PrBi2O4I (P4/mmm): theory against experiment

Lattice constant c: calculated: DFT-PBEsol 9.444 Å | lab: 9.619 Å (diffraction)
Lattice constant a: calculated: DFT-PBEsol 3.96 Å | lab: 3.969 Å (diffraction)
Volume: calculated: r²SCAN+rVV10 19.13 Å³/atom; PET-OMat-S (machine-learned potential) 19.88 Å³/atom; MACE-MPA-0 (machine-learned potential) 19.66 Å³/atom; DFT-PBEsol 18.51 Å³/atom; DFT-r2SCAN 19.46 Å³/atom; SevenNet-l3i5 (machine-learned potential) 19.89 Å³/atom; DFT-PBE 19.95 Å³/atom | lab: 18.94 Å³/atom (diffraction)